[DFT-HSE06] In3Ga2N4As [I-4m2]: computed band gap = 0.00 eV
[DFT-HSE06] NiPdAu₂In [No. 156]: computed band gap = 0.00 eV
[MS1] Lu₂S₃ (lutetium sulfide) [No. 166], +2% isotropic strain within the (0001) plane: computed band gap = 2.63 eV; vs experiment: unstrained Lu2S3 (corundum, R-3c): band gap = 3.18 eV
[TPSSh] Xe [Im-3m], at 1.5 GPa: computed band gap = 7.46 eV; vs experiment: Xe (Fm-3m) at ambient pressure: band gap = 9.3 eV (exciton series limit in absorption and reflection)
[DFT-HSE06] ScGaInAlN₄ [No. 6]: computed band gap = 2.89 eV
[DFT-HSE06] B-tantalum pentoxide, +2% isotropic strain within the (100) plane: computed band gap = 4.65 eV; vs experiment: unstrained Ta2O5 (phase not stated): band gap = 4.0 eV
[DFT-HSE06] Na₂AuGaF₆ [No. 12], +1% equibiaxial strain in (100), other strain components zero: computed band gap = 4.52 eV
[rev-vdW-DF2] LuHBrI [No. 164], ordered, space group P3̄m1, 10% unlike pairs: computed band gap = 3.05 eV
[DFT-PBEsol] Zr5WZn2 [I4/mmm]: computed band gap = 0.00 eV
[r2SCAN-L] SrAg₂SeTe [No. 156], +3% isotropic strain within the (101̄0) plane: computed band gap = 0.54 eV
[DD-PBE0] C₂HgN₂Se₂ [No. 12]: computed band gap = 3.68 eV
[DFT (LDA)] CuGe4Se3Te2 [I4mm], at 1 GPa: computed band gap = 0.00 eV
[DFT-HSE06] La₃Te₄ [No. 220], -1% axial strain in the [110] direction: computed band gap = 0.00 eV
[DFT (LDA)] Li₂PbMnCl₆ [No. 2], up-up-down spin configuration: computed band gap = 1.59 eV
[DFT (LDA)] ordered In₀.₅Al₀.₅N [No. 164]: computed band gap = 1.26 eV; vs experiment: In0.5Al0.5N (alloy, wurtzite, P63mc): optical gap = 2.56 eV (film, sputtered on sapphire, degenerate n-type 10^20-10^21 cm-3, Burstein-Moss shifted)
[DFT-HSE06] PtZn2Al [P63/mmc]: computed band gap = 0.00 eV